First-principles data

tetragonal zirconium oxide, +1.2% (001) biaxial strain
functional: GGA-PBEsol
remark: without LO-TO splitting
highest Γ-point phonon frequency: 634 cm⁻¹
measured: unstrained ZrO2 (tetragonal, P42/nmc): highest zone-centre phonon = 648 cm⁻¹ (powder, Raman spectroscopy)

monoclinic sodium metaborate (space group P21/c)
functional: SevenNet-0 (machine-learned potential)
volume per atom: 13.6 Å³ per atom
measured: NaBO2 (R-3c): volume = 11.08 Å³/atom (diffraction)

orthorhombic tungsten dioxydifluoride (space group Pmc21)
functional: LDA
volume per atom: 18.1 Å³ per atom

rhombohedral vanadia (space group R-3m)
functional: GGA-PBE
volume per atom: 17.9 Å³ per atom
measured: V2O5 (Pmmn): volume = 12.65 Å³/atom (diffraction)

rhombohedral Zn2STe (space group R3m)
functional: MACE-MPA-0 (machine-learned potential)
remark: without LO-TO splitting
highest Γ-point phonon frequency: 260 cm⁻¹

orthorhombic TiMo3S4Se4 (space group Pmm2)
functional: r²SCAN+rVV10
maximum distance from Mo to its first-shell neighbors: 2.530 Å

cubic ZrCoBi (space group F-43m), uniaxial strain ∥ [110]: +1.5%, transverse dimensions constant
functional: GGA-PBEsol
static k value: 29.9

orthorhombic Hf2MoMnAl2 (space group Amm2)
functional: PET-OMat-S (machine-learned potential)
bulk elastic modulus: 138 GPa

NaCuO (space group I4/mmm)
functional: PBE+D2
calculated direct band gap: 1.397 eV

tetragonal Cu2PdH2 (space group I4/mmm)
functional: rSCAN
N(E) within ~0.2 eV of E_F: 0.212 states/eV per atom

NiO (space group Fm-3m)
functional: rVV10
remark: not the ground state
volume per atom: 9.6 Å³ per atom
measured: volume = 9.12 Å³/atom (diffraction)

WP2 (space group C2/m)
functional: SCAN
N(E) within ~0.2 eV of E_F: 0.254 states/eV per atom

orthorhombic aluminium monoxycarbide (space group Ima2)
functional: SevenNet-l3i5+D3(BJ) (machine-learned potential)
bulk elastic modulus: 174 GPa

HfSi3C2Ge2 (space group P3m1), at 6 GPa
functional: rSCAN
N(E) within ~0.2 eV of E_F: 0.363 states/eV per atom

Ta3CN2 (space group Amm2)
functional: r²SCAN
volume per atom: 11.7 Å³ per atom

cubic SnGeO4 (space group F-43m)
functional: GGA-PBE
remark: without LO-TO splitting
highest Γ-point phonon frequency: 988 cm⁻¹

Ga2AlBN4 (space group P3m1), at 6 GPa
functional: HSE06@PBE
calculated direct band gap: 4.618 eV

Pt2Rh (space group P-3m1)
functional: GGA-PBE
volume per atom: 15.1 Å³ per atom

hafnium disulphide, ultrathin sheet
functional: HSE06@PBE
calculated direct band gap: 3.184 eV

trigonal Bi2SbTe3 (space group P3m1)
functional: TPSS
remark: doubtful: it includes the strain energy of another functional's geometry
E_form: -0.17 eV/atom

14H-carborundum, -1.5% (10-10) biaxial strain
functional: GGA-PBEsol
m_h* (harmonic average over directions): 0.704 mₑ
energy difference ΔE with respect to the unstrained lattice: 8.879 meV per atom
average in-plane stress (σ_xx + σ_yy)/2 (tensile > 0): -8.596 GPa
measured: unstrained SiC (alpha, wurtzite, P63mc): hole mass = 1 m_e (300 K)

CdZn3O4 (space group P3m1)
functional: GGA-PBEsol
lattice constant a: 3.291 Å
lattice parameter c: 10.87 Å
density: 6.065 g/cm³
mean NN distance: 1.984 Å

rhombohedral TiMoNi3Al3 (space group R3m)
functional: PW91
remark: doubtful: it includes the strain energy of another functional's geometry
E_form: -0.36 eV/atom

rhombohedral Ru4Pd3 (space group R3), pressure: 10 GPa
functional: GGA-PBEsol
N(E) within ~0.2 eV of E_F: 1.231 states/eV per atom

trigonal trimagnesium diphosphide (space group P-3m1)
functional: LDA
calculated direct band gap: 1.680 eV
measured: Mg3P2 (Ia-3): band gap = 1.6 eV (approximate value)

orthorhombic Sc3GaN4 (space group Pmmm)
functional: HSE06
calculated band-gap energy: 1.56 eV

Ba2TiRuO6 (space group Amm2), +1.5% biaxial strain in the (001) plane
functional: PBEsol+U
remark: doubtful
volume per atom: 12.9 Å³ per atom

Sb4S3Te3 (space group C2/m)
functional: PBE+D3(BJ)
lattice constant a: 19.29 Å
b lattice parameter: 4.081 Å
lattice parameter c: 7.055 Å
density: 5.811 g/cm³
mean NN distance: 2.797 Å
conventional unit-cell parameter β: 96.18 °

CdP2 (space group I4122), +1.5% shear strain between [110] and [001]
functional: r²SCAN
electron band mass: 0.31 mₑ

trigonal CdHgCu2S4 (space group P3m1)
functional: GGA-PBEsol
volume per atom: 20.5 Å³ per atom

tetragonal CsPbCl2Br (space group P4/mmm), uniaxial strain ∥ [100]: -3%, transverse dimensions constant
functional: GGA-PBEsol
m_h* (harmonic average over directions): 0.145 mₑ
energy difference ΔE with respect to the unstrained lattice: 7.107 meV per atom
uniaxial stress (+ tensile, − compressive): -2.076 GPa

orthorhombic titanium orthosilicate (space group Cmmm), +0.8% (010) biaxial strain
functional: rigid-ion Morse (force field)
remark: without LO-TO splitting
highest Γ-point phonon frequency: 941 cm⁻¹